Calculated properties

CaScAu2Si2 [P-6m2] was studied in r²SCAN, where its average net Bader charge per Ca atom equals 1.44 e, its average net Bader charge per Sc atom equals 1.59 e, its average net Bader charge per Au atom equals -1.39 e and its average net Bader charge per Si atom equals -0.12 e.

C6H14Cl4N2Pd [P-1] was studied in r²SCAN+rVV10, where its atomic volume equals 10 Å³ per atom. When C6H14Cl4N2Pd (P-1) is measured, the volume is 10.79 Å³/atom (293 K, diffraction).

Within r²SCAN, Rb2NaRuF6 [Fm-3m] is found to have a principal EFG component Vzz at the Rb site of 0.94 ×10²¹ V/m², an asymmetry parameter of the electric field gradient at Rb of 0.00, an abs(CQ) for Rb of 3.03 MHz, a highest NQR transition frequency for Rb of 1.51 MHz, a principal EFG component Vzz at the Na site of -0.196 ×10²¹ V/m² and an asymmetry parameter of the electric field gradient at Na of 0.02.

Within r²SCAN, Pd4Au3In [I4/mmm] is found to have an average net Bader charge per Pd atom of -0.08 e, an average net Bader charge per Au atom of -0.19 e and an average net Bader charge per In atom of 0.90 e.

Within r²SCAN, Yb3Ga8 [Immm] is found to have a maximum ρλ over the transport axes of 45.1 ×10⁻¹⁶ Ω m².

Mn2Co2IrPtGa2 [P-4m2] was studied in r²SCAN, where its reflectance at 450 nm equals 48 %, its reflectance at 550 nm equals 47 %, its reflectance at 633 nm equals 43 % and its reflectance at 650 nm equals 42 %.

Within r²SCAN, Tb2Tl [Pmmn] is found to have an intraband plasma frequency of 1.90 eV, a root mean square (RMS) electron velocity on the Fermi surface of 2.97 ×10⁵ m/s, an electrical resistivity times electron MFP of 43.2 ×10⁻¹⁶ Ω m², a minimum unscreened plasma frequency of 1.80 eV, a plasma frequency along the direction where it is highest of 1.97 eV and a ρ × λ (best axis) of 40.8 ×10⁻¹⁶ Ω m².

La2RhPt6B [R-3m] was studied in r²SCAN, where its D(EF) equals 0.60 per eV per atom.

MnPdRhO6 [P-31c] was studied in r²SCAN, where its site-projected magnetic moment of Mn equals 2.48 μB, its site-projected magnetic moment of Rh equals -0.41 μB and its site-projected magnetic moment of O equals -0.05 μB.

(C6H10N2)(ClO4)2 [P-1] was studied in r²SCAN + SOC, where its spin-splitting energy ΔE (VB) equals 0.00 meV, its spin-splitting parameter α of the valence band equals 0.00 eV Å, its spin splitting of the conduction band equals 0.00 meV and its CB spin-splitting coefficient α equals 0.00 eV Å.

Within r²SCAN, V2GaN [R3m] is found to have a principal EFG component Vzz at the Ga site of -13.0 ×10²¹ V/m², an asymmetry parameter of the electric field gradient at Ga of 0.03, an abs(CQ) for Ga of 53.6 MHz, a highest NQR transition frequency for Ga of 26.8 MHz, a principal EFG component Vzz at the N site of 0.20 ×10²¹ V/m² and an asymmetry parameter of the electric field gradient at N of 0.07.

Within r²SCAN, V15Mn [Cmmm] is found to have a Fermi-level DOS projected onto V 3d orbitals (per eV per V atom) of 1.19 and a Fermi-level DOS projected onto Mn 3d orbitals (per eV per Mn atom) of 0.71.

Within r²SCAN+rVV10, Sr2BiAlTe5 [Cmc21] is found to have a principal EFG component Vzz at the Bi site of -11.1 ×10²¹ V/m², an asymmetry parameter of the electric field gradient at Bi of 0.42, an abs(CQ) for Bi of 113 MHz, a highest NQR transition frequency for Bi of 18.6 MHz, a principal EFG component Vzz at the Al site of -1.12 ×10²¹ V/m² and an asymmetry parameter of the electric field gradient at Al of 0.39.

Within r²SCAN, Cu8Zn2Ge [C2/m] is found to have an elastic modulus c11 of 225 GPa, an elastic modulus c12 of 131 GPa, an elastic modulus c13 of 80.8 GPa, an elastic modulus c22 of 177 GPa, an elastic modulus c23 of 127 GPa and an elastic modulus c33 of 231 GPa.

Within HSE06 + SOC, luzonite (Cu3AsS4) is found to have an electron effective mass along the lightest direction of 0.42 mₑ, a maximum electron effective mass m*e,max over all directions of 0.65 mₑ, a density-of-states mass of conduction electrons of 0.73 mₑ, a conduction band effective density of states Nc at 300 K of 1.6e+19 per cm³, a hole mass of 0.69 mₑ and a smallest principal hole effective mass of 0.66 mₑ.

KLiFeBr5 [C2/c] was studied in r²SCAN+U+rVV10, where its net spin moment equals 0.0 μB per atom.

Pd3PtSe8 [R-3m] was studied in r²SCAN+rVV10, where its Im ε_inter at ħω = 3 eV equals 13 and its Im ε_inter at ħω = 5 eV equals 4.7.

Within r²SCAN, BaBe(PO4)F [Cc] is found to have a Bader volume averaged over Ba sites of 23.8 Å^3, a Bader volume averaged over Be sites of 1.3 Å^3, a Bader volume averaged over P sites of 2.7 Å^3, a Bader volume averaged over O sites of 14.5 Å^3 and a Bader volume averaged over F sites of 13.8 Å^3.

Within r²SCAN+rVV10, Ba4PAt3 [Cmmm] is found to have a N(EF) with SOC of 0.49 per eV per atom.

La2Zn6Ga3 [P-62m] was studied in r²SCAN, where its ΔHf equals -0.4 eV atom⁻¹.

C16H26Co2O4P2 [P-1] was studied in r²SCAN+rVV10 shifted to the HSE06 gap, where its threshold energy for direct absorption of 1 per micrometer equals 4.24 eV, its theoretical optical absorption onset relative to Eg equals 0.05 eV, its threshold energy for direct absorption of 10 per micrometer equals 4.58 eV, its 589 nm absorption coefficient due to k-conserving transitions equals 0.00 per μm and its photovoltaic efficiency limit of a 0.5 μm film from direct optical transitions equals 0.0 %.

Within r²SCAN, VSbO5 [C2/c] is found to have a Bader volume averaged over V sites of 7.6 Å^3, a Bader volume averaged over Sb sites of 8.8 Å^3 and a Bader volume averaged over O sites of 16.4 Å^3.

Mg(NH3)2I2 [C2/m] was studied in r²SCAN+rVV10, where its principal EFG component Vzz at the Mg site equals -4.10 ×10²¹ V/m², its asymmetry parameter of the electric field gradient at Mg equals 0.01, its abs(CQ) for Mg equals 19.7 MHz, its highest NQR transition frequency for Mg equals 5.92 MHz, its principal EFG component Vzz at the N site equals -6.10 ×10²¹ V/m² and its asymmetry parameter of the electric field gradient at N equals 0.03.

ScSi2 (scandium disilicide) [I41/amd] was studied in r²SCAN, where its shear elastic modulus equals 72.7 GPa, its Young's modulus E equals 173 GPa, its Poisson ratio equals 0.19, its crystal density equals 3.32 g/cm^3, its bulk modulus B equals 86.7 GPa and its AU equals 0.93.

Within r²SCAN+U, MgFeSi4O10 [P4/ncc] is found to have a net spin moment of 0.2 μB per atom.

AgSbSe2 [I41/amd] was studied in r²SCAN, where its reflectance at 450 nm equals 61 %, its reflectance at 550 nm equals 58 %, its reflectance at 633 nm equals 60 % and its reflectance at 650 nm equals 60 %.

Within r²SCAN, InNb3(PO4)6 [R3] is found to have a hole effective mass in the ab plane of 17 mₑ and a m*h,∥c of 6.7 mₑ.

Within r²SCAN+rVV10, ZrSnSe3 [C2/m] is found to have an elastic modulus c44 of 20.3 GPa, an elastic modulus c55 of 8.6 GPa, an elastic modulus c66 of 13.3 GPa, an elastic modulus c15 of 5.0 GPa, an elastic modulus c25 of -4.6 GPa and an elastic modulus c35 of -0.4 GPa.

C9H14N4O [P-1] was studied in r²SCAN+rVV10, where its ratio of bulk modulus to shear modulus equals 1.92, its P-wave velocity VP equals 4.09 km/s, its shear sound velocity equals 2.27 km/s, its average speed of sound equals 2.53 km/s, its TD equals 377 K and its minimum lattice thermal conductivity equals 1.2 W/(m·K).

Within r²SCAN, PdPt4Cu [P4/mmm] is found to have a logarithmic derivative of the magnetic moment with respect to volume of 6.61 and a bulk modulus B of 233 GPa.

Within r²SCAN+rVV10 shifted to the HSE06 gap, C17H22N2O2 [P1] is found to have a refractive index extrapolated to infinite wavelength of 1.74, an optical permittivity ε_opt of 3.02, a refractive index at a wavelength of 589 nm of 1.77, a long-wavelength birefringence of 0.079, a double refraction for 589 nm light of 0.088 and a V-number of 28.

Mg2HfVO6 [P1] was studied in r²SCAN+U, where its Weiss constant θ equals 5.7 K.